Simulation summary

- rhombohedral LaBi2FeO6 in R3, P = 5 GPa: r2SCAN volume 14.2 Å³/atom
- rhombohedral AgCuTa2O6 in R32: PET-OMat-S (machine-learned potential) volume 11.8 Å³/atom
- rhombohedral Sb in R-3m, +1% biaxial strain in the (0001) plane: PBEsol volume 30.2 Å³/atom; vs lab value: unstrained Sb (R-3m): volume = 30.20 Å³/atom (diffraction)
- cubic TiW in Pm-3m, +1% (001) biaxial strain: EAM (force field) volume 16.7 Å³/atom
- hexagonal WReS2Se2 in P-6m2: PBE+D3(BJ) volume 18.1 Å³/atom
- ZrMoSiGe in Pmmm: r2SCAN volume 16.6 Å³/atom
- trigonal TiGeSi2O8 in P3m1: MACE-MPA-0 (machine-learned potential) volume 19.9 Å³/atom
- orthorhombic Ag4AuCuSn2 in Amm2: LDA volume 17.2 Å³/atom
- rhombohedral ordered Sc0.5In0.5N in R-3m, +3% axial strain in the [0001] direction: PET-MAD-S 1.6 (machine-learned potential) volume 12.1 Å³/atom
- monoclinic Hf3Zr3CN5 in Cm, +1% axial strain in the [100] direction: PBE volume 12.1 Å³/atom
- orthorhombic GaAlB2N4 in Pmm2: rVV10 volume 11.3 Å³/atom
- 8H-ZnS in P63mc, at 8 GPa: LDA volume 17.5 Å³/atom; vs lab value: ZnS (8-layer polytype, P63mc) at ambient pressure: volume = 19.71 Å³/atom (diffraction)
- tetragonal SrCoSO2 in P4/mmm: LDA volume 13.3 Å³/atom
- tetragonal ordered ZnS0.8Se0.2 in I-4m2, -1.2% (001) biaxial strain: Stillinger-Weber (force field) volume 20.2 Å³/atom
- Zn3PbSn2P6 in P-4m2, -1.2% biaxial strain in the (100) plane: SevenNet-l3i5 (machine-learned potential) volume 23.5 Å³/atom
- chalcopyrite silver gallium selenide: PBE volume 25.7 Å³/atom; vs lab value: volume = 24.42 Å³/atom (diffraction)